Computed values

formula  symmetry  case  functional  remark  result  expt.
SnS  Pnma, orthorhombic  uniaxial strain ∥ [001]: +2%  HSE06@PBE  -  calculated smallest direct gap 1.248 eV  unstrained SnS (alpha-SnS, orthorhombic Pnma): smallest direct gap = 1.3 eV (single crystal, 300 K, spectroscopic ellipsometry)
Al  -  -  EAM (force field)  -  longitudinal speed of sound in a polycrystal 6.651 km/s; transverse speed of sound in a polycrystal 3.346 km/s; elastic Debye temperature 437.8 K  longitudinal speed of sound = 6.42 km/s (298 K), transverse speed of sound = 3.12 km/s (298 K, isotropic medium value), Debye temperature = 428 K (low-temperature value)
zinc-blende CuCl  -  uniaxial ε_[001] = +2%, ε_⊥ = 0  PBE+D4  without LO-TO splitting  highest zone-center phonon frequency 152 cm⁻¹  unstrained CuCl (F-43m): highest zone-centre phonon = 173 cm⁻¹ (single crystal, 80 K, Raman)
Cu2InGaO4  Pmma, orthorhombic  uniaxial strain ∥ [001]: +4.5%  PBE  -  energy relative to the unstrained cell 11.36 meV/atom; uniaxial stress, positive in tension 6.278 GPa  -
AlBN2  P3m1, trigonal  +2% biaxial (0001) strain at constant perpendicular cell length  GW (G₀W₀@PBE)  -  calculated band gap 5.75 eV  -
Sn2GeS6  -  sheet  HSE06  -  calculated smallest direct gap 2.348 eV  -
KZnP  P63/mmc  -1% biaxial strain in the (0001) plane  PBE  -  volume 24.4 Å³ per atom  unstrained KZnP (P63/mmc): volume = 24.48 Å³/atom (diffraction)
Cu2CaO2  C2/c, monoclinic  with the lattice vectors of Cu2PbO2  PBE  -  mean distance to the nearest neighbour 1.963 Å; mean distance from the Ca site to its 4 nearest neighbours 2.321 Å  -
delta-WN  P-6m2, hexagonal  uniaxial strain ∥ [1-100]: +0.5%  PET-OMat-S (machine-learned potential)  -  volume 10.4 Å³ per atom  unstrained WN (P-6m2): volume = 10.23 Å³/atom (diffraction)
Na2CO3  C2/m  +2.4% biaxial strain in the (100) plane  revPBE+D3(BJ)  -  volume 11.8 Å³ per atom  unstrained Na2CO3 (C2/m): volume = 11.39 Å³/atom (110 K, diffraction)
SnF2  P42/mnm, tetragonal  -  PBEsol  -  formation energy -2.19 eV per atom  SnF2 (monoclinic, C2/c): formation enthalpy = -649 kJ/mol
1T-VTe2  P-3m1  -  LDA  -  net magnetic moment 0.19 μB per atom  -
InP  -  -  WC  -  calculated smallest direct gap 0.312 eV  band gap = 1.35 eV (cubic (-43m))
Ba2ZrPbO6  Fm-3m, cubic  -  optB88-vdW  -  shear modulus (Hill average) 79.38 GPa; Young's modulus (Hill average) 198.6 GPa; elastic constant C11 255.6 GPa; elastic constant C12 71.26 GPa; elastic constant C44 71.83 GPa  -
HfSnO2  P321, trigonal  with the lattice vectors of HfTiO2  PBEsol  -  calculated band gap 0.00 eV  -
SnGeSi2P4  I-4, tetragonal  -  PET-OMat-S (machine-learned potential)  without LO-TO splitting  highest zone-center phonon frequency 473 cm⁻¹  -
NbWV2O8  Cmm2  -1.2% biaxial strain in the (100) plane  PBEsol  -  calculated band gap 0.00 eV  -
Ag3PS4  Pmn21  -  r2SCAN  -  hole mass (harmonic mean over directions) 0.868 m_e  -
Cd3Hg2S2Te3  Cm, monoclinic  under biaxial strain of +1.5% in the (001) plane  r2SCAN  doubtful: it includes the strain energy of another functional's geometry  energy relative to the unstrained cell -4.119 meV/atom  -
SrHfSe6  -  sheet  r2SCAN  doubtful  work function 4.88 eV  -
Hf3TiS8  P-3m1  -  rVV10  -  lowest optical phonon at the zone centre (negative if imaginary) -51.86 cm⁻¹  -
GaAlB2N4  R3m, rhombohedral  -  PBEsol  doubtful  hole mass (harmonic mean over directions) 0.856 m_e  -
LuVO3  Pm-3m  -  PBEsol  doubtful  net magnetic moment 0.10 μB per atom  -
gamma-Si3N4  Fd-3m, cubic  -  HSE06@PBE  -  calculated band gap 4.74 eV  band gap = 4.8 eV (c (cubic))